According to SevenNet-0 (machine-learned potential), Sr2FeNbO6 (space group C2/m) (remark: not the ground state) has an average volume per atom of 13.0 Å³/atom. According to DFT-r2SCAN, Ba2LuWO6 (space group No. 123) (P4/mmm ordering, 33% unlike pairs) has a N(E) within ~0.4 eV of E<sub>F</sub> of 0.257 states/eV per atom and an energy relative to the ordered Fm-3m structure of 103.2 meV atom⁻¹. At the GW (G0W0@r²SCAN) level, LiNa<sub>2</sub>SbS<sub>4</sub> (space group I-4, #82) (I-4 atomic arrangement with 100% mixed pairs) shows a calculated bandgap of 4.03 eV. At the SOGGA level, hexagonal close-packed argon shows an electron effective mass m* of 0.61 m0. Measurements on Ar (solid, Fm-3m) find an electron mass of 0.5 m_e (from Wannier series of Xe impurity, impurity exciton spectra). According to DFT (LDA), YSO (space group P1, #1) (remark: doubtful: it includes the strain energy of another functional's geometry) has an enthalpy of formation of -2.71 eV per atom. According to DFT-PBEsol, NiCo<sub>4</sub>Pt<sub>3</sub> (space group Pm, #6) has an average volume per atom of 12.4 Å³/atom. According to DFT-PBEsol, AuSrGe<sub>3</sub> (space group I4mm, #107) has an average volume per atom of 21.2 Å³/atom. According to rVV10, C<sub>14</sub>H<sub>14</sub>N<sub>4</sub>O<sub>6</sub> (space group P-1, #2) has a calculated bandgap of 1.78 eV. At the DFT-r2SCAN level, ReCsCl<sub>6</sub> (space group R-3m, #166) (under 2 GPa) (remark: doubtful: the average over energy may be far from the value at the Fermi level itself, and can even change the other way) shows a N(E) within ~0.2 eV of E<sub>F</sub> of 0.475 states/eV per atom. At the DFT-r2SCAN level, a sheet of Ge2SeTe shows a calculated minimum direct band gap of 0.790 eV. According to DFT (LDA), PdCo<sub>2</sub>Fe (space group P3m1, #156) has an enthalpy of formation of 0.12 eV per atom. According to TM, Pt (space group R-3m) (+2% biaxial strain in the (0001) plane) has an average volume per atom of 15.3 Å³/atom. In experiments on unstrained Pt (Fm-3m), the volume is 15.09 Å³/atom (diffraction).